Simulation summary

rhombohedral GaAl2B2N5 [R3m, no. 160]; CAM-B3LYP; calculated band gap 7.11 eV
rhombohedral silver selenogallate [R-3m, no. 166], at the lattice parameters of AgAlSe2; WC; calculated band gap 0.00 eV; vs lab value: unstrained AgGaSe2 (chalcopyrite, I-42d): band gap = 1.74 eV (direct)
B20 RuGe [P213, no. 198], +1% axial strain in the [111] direction; HSE12s; calculated band gap 0.60 eV; vs lab value: unstrained RuGe (B20 cubic, P213): band gap = 0.15 eV (ceramic, electrical resistivity)
BaLi3 [Pmmm]; HSE06; calculated band gap 0.00 eV
rhombohedral ZnPbF6 [R-3, no. 148], +3% axial strain in the [1-100] direction; SOGGA; calculated band gap 1.87 eV
tetragonal TaRh [P4/nmm, no. 129]; HSE06; calculated band gap 0.00 eV; vs lab value: TaRh (phase not stated): band gap = 0 eV (a metal, no gap)
MgHg2MnTe4 [P-4m2]; r2SCAN+SOC (remark: not the ground state); calculated band gap 0.32 eV
Na2ZnHfSeS3 [Cm]; HSE06; calculated band gap 2.73 eV
orthorhombic InBiO4 [Cmmm, no. 65], +1.5% (001) biaxial strain; vdW-DF3-opt1; calculated band gap 0.00 eV
Nb2CSb MAX phase [P63/mmc]; AM05; calculated band gap 0.00 eV
rhombohedral MgCdZn3S5 [R3m, no. 160]; SG4; calculated band gap 1.77 eV
AuCoS2 [R-3m]; PBEsol+DMFT; calculated band gap 0.35 eV
monoclinic Mo2S3Se [Pm, no. 6]; sX-LDA; calculated band gap 1.08 eV; vs lab value: Mo2S3Se (alloy, P63/mmc): optical gap = 1.79 eV (1 layer, photoluminescence)
trigonal MoRuIrO6 [P3m1, no. 156], +1% biaxial strain parallel to (0001), zero out-of-plane strain; mBEEF; calculated band gap 0.00 eV
rhombohedral CaCd2ZnSe4 [R3m, no. 160], under 4 GPa; r2SCAN; calculated band gap 1.40 eV
rhombohedral ScIn2AlN4 [R3m, no. 160], -1% (0001) biaxial strain; GW (G0W0 from PBEsol); calculated band gap 2.54 eV